DFT results

## ScNi2Si (space group P63/mmc), neutral Ni-on-Si antisite, 32-atom cell
r2SCAN+rVV10 results
N(E) within ~0.4 eV of E_F: 0.554 states/eV per atom

## Ga3In3SSe5 (space group Cm)
HISS results
calculated direct band gap: 1.925 eV

## GdKNaO5Ta (space group P4/nmm), N dopant on an O site (6-fold site), 1 in every 20 substituted
PBEsol results
cell length a: 5.637 Å
c: 8.287 Å
⟨d_NN⟩ at the dopant site: 1.904 Å
change in average atomic volume: 0.747 %

## LiO8Sb3 (space group P21/c), Cl dopant on an O site (site 3 of 4), with 3.12% chlorine
r2SCAN results
calculated largest gap near E_F: 1.611 eV
calculated HOMO-LUMO energy gap ΔE_HL: 0.000 eV

## AlBNb4 (space group P4/mcc), neutral N in an interstitial position, 24 atoms per supercell, pure elements as reference
HSE06 results
remark: doubtful: it includes the strain energy of another functional's geometry
energy of formation: -0.85 eV

## (11-20)-oriented C3Ca3Se surface (space group P-6m2), 6.1 Å slab
r2SCAN+D3(BJ)-ATM results
surface energy γ: 1.12 J/m^2

## wolframite-type nickel tungsten oxide
AM05 results
remark: not the ground state
maximum local spin moment: 1.509 μB
lab value: ordered moment 2.25 μB (single crystal, for Ni, single-crystal neutron diffraction)

## Ag4Pd5Pt (space group P4/mmm)
MACE-MPA-0 (machine-learned potential) results
E_f: -0.03 eV atom⁻¹

## Ti2Ni4CdGa (space group P4/mmm), Zn substituting for Ga, 1 in 4
PBEsol results
N(E) within ~0.4 eV of E_F: 0.945 states/eV per atom

## FeIn7Pt4 (space group Immm), pair in the close arrangement
r2SCAN results
N(E) within ~0.4 eV of E_F: 0.453 states/eV per atom
spin polarization around the Fermi energy: -26.19 %
total magnetic moment per cell: 6.592 μB
maximum local spin moment: 3.460 μB

## (110)-oriented Ag2Cu7 surface (space group Immm), 8.4 Å slab
LDA results
remark: doubtful: it includes the strain energy of another functional's geometry
surface energy γ: 1.55 J/m^2

## chalcopyrite copper thiogallate, Pb dopant on a Ga site, 1 in every 8 substituted
r2SCAN results
remark: doubtful: two programs disagree under PBEsol
calculated largest gap near E_F: 0.827 eV
calculated HOMO-LUMO energy gap ΔE_HL: 0.000 eV
lab value: undoped CuGaS2 (chalcopyrite, I-42d): band gap 2.44 eV

## (11-20)-oriented O6Pb3Sn surface (space group R-3), 11.9 Å slab
HSE06 results
calculated direct band gap: 1.933 eV

## BaRuP (space group P4/nmm), (101) surface, 11.2 Å film
PBEsol+DMFT results
largest paramagnetic-state d-shell local moment at long times: 0.164 μB
largest instantaneous d-shell magnetic moment: 1.429 μB
mass enhancement m*/m: 1.101

## paraguanajuatite (dibismuth triselenide), C dopant on a Se site (3-fold site), with 16.7% carbon
HSE06+D3(BJ) results
calculated largest gap near E_F: 0.440 eV
calculated HOMO-LUMO energy gap ΔE_HL: 0.024 eV
lab value: undoped Bi2Se3 (rhombohedral, R-3m): band gap 0.3 eV (single crystal)

## Ir2PdSi2 (space group P4/mbm), neutral Ir vacancy, 40-atom cell
HSE06 results
N(E) within ~0.4 eV of E_F: 0.262 states/eV per atom

## (10-10)-oriented Br6LiRb2Rh surface (space group P-3m1), 6.3 Å slab
HSE06 results
electron affinity (EA): 3.22 eV

## (10-10)-oriented CoMo2Ni2Si4 surface (space group P-3m1), 13.0 Å slab
HSEsol results
N(E) within ~0.2 eV of E_F: 0.433 states/eV per atom

## (100)-oriented O6TiZr2 surface (space group P42/mnm), 9.5 Å slab
HSE06 results
calculated direct band gap: 4.677 eV

## Ir4Ni (space group R-3m), Ag dopant on a Ni site, 1 in every 7 substituted
WC results
N(E) within ~0.4 eV of E_F: 1.131 states/eV per atom

## ClF2GeRb (space group P21/m)
DD-RSH-CAM results
calculated largest gap near E_F: 6.434 eV
calculated HOMO-LUMO energy gap ΔE_HL: 6.434 eV

## B4InP5 (space group Imm2), Si dopant on an In site, 1 in every 5 substituted
r2SCAN results
N(E) within ~0.4 eV of E_F: 0.095 states/eV per atom

## (11-20)-oriented Mg2Pb2S5Sn surface (space group R-3m), 5.9 Å slab
HSE06 results
calculated bandgap energy: 0.77 eV

## PtScSn, (110)-oriented film, thickness ≈ 9 Å, Au substituted for the outermost Pt
r2SCAN results
calculated bandgap energy: 0.00 eV